At the r2SCAN meta-GGA level, intermetallic YIrGa5 [P4/mmm] shows an atomic volume of 18.1 Å^3/atom. Experiment gives unstrained WAlO4 (C2/m) a volume of 9.78 Å³/atom (diffraction). At the PET-OMAD-S+D3(BJ) (machine-learned potential) level, the tungsten aluminum oxide WAlO4 [C2/m] (-1% isotropic strain within the (001) plane) shows an atomic volume of 9.7 Å^3/atom. At the r2SCAN meta-GGA level, the barium calcium silver phosphide BaCaAg2P2 [P-3m1] shows an atomic volume of 23.3 Å^3/atom. According to r2SCAN meta-GGA, Be4ZrTi [Immm] (+1% biaxial strain in the (001) plane) has an atomic volume of 12.7 Å^3/atom. At the r2SCAN-L level, ordered Sr0.5Ca0.5O2 [C2] (-1.5% isotropic strain within the (001) plane) shows an atomic volume of 13.7 Å^3/atom. In experiments on ClNZr (R-3m), the volume is 17.29 Å³/atom (diffraction). At the vdW-DF3-opt1 level, FeOCl-type ClNZr shows an atomic volume of 19.5 Å^3/atom. At the HSE06 hybrid DFT level, the silver silicide Ag3Si [Pmm2] shows an atomic volume of 17.0 Å^3/atom. Experiment gives SrIn2O4 (Pnma) a volume of 13.10 Å³/atom (diffraction). At the r2SCAN meta-GGA level, the strontium indium oxide SrIn2O4 [Pnma] shows an atomic volume of 13.3 Å^3/atom. At the PET-MAD-S 1.6 (machine-learned potential) level, W3TaRh2 [Fmm2] shows an atomic volume of 16.1 Å^3/atom. According to PET-OMAD-S (machine-learned potential), CSiVZr [P-3m1] has an atomic volume of 13.4 Å^3/atom. According to HSE06 hybrid DFT, Cd8S2SeTe5 [P1] has an atomic volume of 31.8 Å^3/atom. According to r2SCAN meta-GGA, Cu3Hf3InMg3Zn2 [Imm2] has an atomic volume of 17.1 Å^3/atom. According to DFT-LDA, the zinc antimonide ZnSb2 [Pna21] has an atomic volume of 29.8 Å^3/atom. According to DFT (PBEsol), intermetallic NbCrCo [Imma] (at p = 6 GPa) has an atomic volume of 12.5 Å^3/atom. At the SOGGA level, BGa2InPSb3 [Cm] shows an atomic volume of 24.6 Å^3/atom. According to MACE-MPA-0 (machine-learned potential), Zr6PtZn [Pm-3] has an atomic volume of 20.3 Å^3/atom.